Compound & Space group & System & Method & Remark & top zone-centre optical mode [cm-1] & experiment \\
\hline
1T-palladium diselenide & P$\bar{3}$m1, #164 & at a pressure of 4 GPa & DFT (LDA) & without LO-TO splitting & 239 & PdSe2 (orthorhombic puckered pentagonal layered, Pbca) at ambient pressure: highest zone-centre phonon = 271.5 cm⁻¹ (300 K, Raman) \\
Sr$_{2}$CuO$_{4}$ & I4/mmm, #139 & - & MACE-MPA-0 (machine-learned potential) & without LO-TO splitting & 448 & - \\
TiAg$_{2}$In & P2/m, #10 & - & DFT-PBEsol & without LO-TO splitting & 219 & - \\
Cu$_{6}$BSn$_{2}$ & Fm$\bar{3}$m, #225 & - & HSE12 & without LO-TO splitting & 493 & - \\
Ba2AgO2F & R-3m & - & DFT (r2SCAN) & without LO-TO splitting & 537 & - \\
Sr$_{4}$N$_{2}$HI & R$\bar{3}$m, #166 & - & DFT-PBEsol & without LO-TO splitting & 731 & - \\
SnFBr & C2/m & at 8 GPa & r2SCAN+rVV10 & without LO-TO splitting & 288 & - \\
BeCu$_{2}$BrCl$_{3}$ & Cm, #8 & under biaxial strain of -0.8% in the (010) plane & hybrid DFT (HSE06) & without LO-TO splitting & 547 & - \\
In$_{5}$GaSe$_{3}$S$_{3}$ & P3m1, #156 & under biaxial strain of +1.5% in the (0001) plane & r2SCAN+D3(BJ) & without LO-TO splitting & 278 & - \\
Lu$_{2}$Ru$_{3}$Pt & R$\bar{3}$m, #166 & - & DFT (r2SCAN) & without LO-TO splitting & 269 & - \\
Ag$_{2}$In$_{2}$Se$_{3}$S & Pm, #6 & under uniaxial strain of +2% in the [010] direction, other dimensions fixed & PET-OMat-S (machine-learned potential) & without LO-TO splitting & 311 & - \\
GaSb$_{3}$STe$_{5}$ & R3m, #160 & at a pressure of 1 GPa & rVV10 & without LO-TO splitting & 202 & - \\
Hf$_{2}$NbCN$_{2}$ & Imm2, #44 & - & DFT-PBEsol & without LO-TO splitting & 652 & - \\
Ba$_{2}$HFCl$_{2}$ & P$\bar{4}$m2, #115 & - & DFT (r2SCAN) & without LO-TO splitting & 844 & - \\
Li$_{2}$YO$_{6}$I & R$\bar{3}$, #148 & at a pressure of 4 GPa & DFT (r2SCAN) & without LO-TO splitting & 783 & - \\
In$_{2}$Al$_{4}$P$_{3}$As$_{3}$ & P3m1, #156 & under biaxial strain of -1% in the (0001) plane & hybrid DFT (HSE06) & without LO-TO splitting & 467 & - \\
In$_{2}$Al$_{3}$As$_{2}$Sb$_{3}$ & R3m, #160 & under biaxial strain of -1.5% in the (0001) plane & DFT (r2SCAN) & without LO-TO splitting & 364 & - \\
PtZn2 & P-3m1 & - & CHGNet 0.3.0 (machine-learned potential) & without LO-TO splitting & 204 & - \\
In$_{2}$Al$_{2}$PAs$_{3}$ & P$\bar{4}$m2, #115 & under biaxial strain of +1% in the (110) plane & hybrid DFT (HSE06) & without LO-TO splitting & 375 & - \\
FeRhF6 & R-3 & - & DFT-PBEsol & without LO-TO splitting & 557 & - \\
CaLiSn & I4/mmm, #139 & lattice parameters set to CaLiBi values & DFT-PBEsol & without LO-TO splitting & 347 & - \\
Cd4SSe3 & Pm & +1.6% biaxial strain in the (001) plane, other dimensions held & hybrid DFT (HSE06) & without LO-TO splitting & 247 & - \\
L10 VPt & - & under biaxial strain of +1% in the (001) plane & PET-OMat-S (machine-learned potential) & without LO-TO splitting & 209 & - \\
Cd5S4Se & Cm & +3% uniaxial strain along [010] & DFT-PBEsol & without LO-TO splitting & 289 & - \\